HfV2H4 (I41/a) / r²SCAN / bulk elastic modulus: 181 GPa
PdFe<sub>3</sub>N (Pm-3m) / r²SCAN / bulk elastic modulus: 206 GPa
Sc4SiS2 (Cmcm) / r²SCAN / bulk elastic modulus: 95 GPa
CaTcO3 (Pnma) / r²SCAN / bulk elastic modulus: 190 GPa
TeSe<sub>2</sub> (C2) / r²SCAN+rVV10 / bulk elastic modulus: 22 GPa
MnCd<sub>3</sub>Te<sub>4</sub> (Pmm2) / r²SCAN / bulk elastic modulus: 40 GPa
SnNaSbTe<sub>3</sub> (P3m1) / r²SCAN+rVV10 / bulk elastic modulus: 35 GPa
GaFeBi<sub>2</sub>O<sub>6</sub> (P1) / r²SCAN / bulk elastic modulus: 81 GPa
LiSbTeO<sub>6</sub> (R3) / r²SCAN / bulk elastic modulus: 132 GPa
CaSr<sub>5</sub>O<sub>6</sub> (C2/m) / r²SCAN / bulk elastic modulus: 96 GPa
TiHfSb (Pnma) / r²SCAN / bulk elastic modulus: 124 GPa
In2NdRh (Cmcm) / r²SCAN / bulk elastic modulus: 90 GPa
NaYMgWO6 (P21) / r²SCAN / bulk elastic modulus: 141 GPa
Al<sub>2</sub>LiTe<sub>3</sub>I (Cm) / r²SCAN+rVV10 / bulk elastic modulus: 23 GPa
TlFe3(SO4)2(OH)6 (R-3m) / r²SCAN+U / bulk elastic modulus: 50 GPa
PbRhMn<sub>2</sub> (I-4m2) / PBEsol / bulk elastic modulus: 128 GPa
ZnMg<sub>2</sub>Se<sub>2</sub>S (Cmc2<sub>1</sub>) / r²SCAN / bulk elastic modulus: 58 GPa
Ruddlesden-Popper Zr<sub>2</sub>Ba<sub>3</sub>S<sub>7</sub> (I4/mmm) / r²SCAN / bulk elastic modulus: 65 GPa
In<sub>4</sub>Sb<sub>3</sub>P (P-43m) / r²SCAN+rVV10 / bulk elastic modulus: 50 GPa
gadolinium manganite (Pnma) / r²SCAN+U / bulk elastic modulus: 165 GPa [observed: bulk modulus 170 GPa (orthorhombic perovskite, powder, synchrotron XRD equation of state)]
NiTeO4 (P21/c) / r²SCAN+U / bulk elastic modulus: 164 GPa
Ga<sub>2</sub>Pt<sub>3</sub>Mg (P6<sub>3</sub>/mmc) / r²SCAN / bulk elastic modulus: 159 GPa
Ga<sub>2</sub>Co<sub>3</sub>Ge<sub>2</sub> (Immm) / r²SCAN / bulk elastic modulus: 153 GPa
SnSr<sub>2</sub> (Pnma) / r²SCAN / bulk elastic modulus: 27 GPa